{"formula": "brookite titania", "sg": "Pbca", "xc": "hybrid DFT (HSE06)", "calculated energy gap [eV]": 3.87, "measured": "band gap 3.0 eV (brookite)"}
{"formula": "Ga2Sr2Te5", "sg": "Pbca", "xc": "DFT (r2SCAN)", "enthalpy of formation [eV atom⁻¹]": -1.12}
{"formula": "Hf7Si", "sg": "Pnma", "xc": "DFT (r2SCAN)", "volumetric mass density [g cm⁻³]": 12.39, "signed distance to the hull of all other phases (positive above) [meV atom⁻¹]": 141, "cohesive energy [eV atom⁻¹]": 6.31, "density of states at the Fermi level [per eV per atom]": 0.84}
{"formula": "Ca3HfO5", "sg": "Pnma", "xc": "the learned potential PET-MAD, at its own relaxed structure and not DFT's", "volume after relaxation with a machine learning potential [Å^3/atom]": 14.12, "MLFF-predicted E_form after MLFF relaxation [eV atom⁻¹]": -3.350, "ΔE_MLIP vs. competing phases (all phases MLIP-relaxed) [meV atom⁻¹]": 114}
{"formula": "MnPdPt(114) surface", "sg": "I4/mmm", "xc": "DFT (r2SCAN)", "surface energy γ [J m⁻²]": 1.75}
{"formula": "CoMnRhSb", "sg": "F-43m", "xc": "DFT (r2SCAN)", "maximum on-site magnetic moment [μ_B]": 3.88, "μ0M [T]": 1.19, "magnitude of the spin polarization at the Fermi level [%]": 100, "E(lowest non-FM order) − E(FM) [meV per magnetic atom]": 190, "measured": "CoMnRhSb (alloy, F-43m): saturation moment per atom 1.375 μB (5 K, SQUID magnetometry)"}
{"formula": "C3Lu2MnV", "sg": "Cm", "xc": "DFT (r2SCAN)", "maximum on-site magnetic moment [μ_B]": 2.16, "μ0M [T]": 0.00, "magnitude of the spin polarization at the Fermi level [%]": 0.00, "E(lowest non-FM order) − E(FM) [meV per magnetic atom]": -36}
{"formula": "SnC (tin carbide)", "sg": "P-3m1", "xc": "r2SCAN+rVV10", "remark": "the magnetic order is undecided", "magnitude of the spin polarization at the Fermi level [%]": 9}
{"formula": "FeO6Sc3", "sg": "P-6m2", "xc": "r2SCAN+U", "volume per atom [Å^3/atom]": 11.8}
{"formula": "AuGeNbO5", "sg": "Pca21", "xc": "r2SCAN+rVV10", "net magnetic moment μ [μB per atom]": 0.00}
{"formula": "AgGeLiO2", "sg": "I-4", "xc": "DFT (r2SCAN)", "enthalpy of formation [eV atom⁻¹]": -1.28}
{"formula": "Fe2GeLi(001) surface", "sg": "Pmmn", "xc": "DFT (r2SCAN)", "work function φ [eV]": 3.77}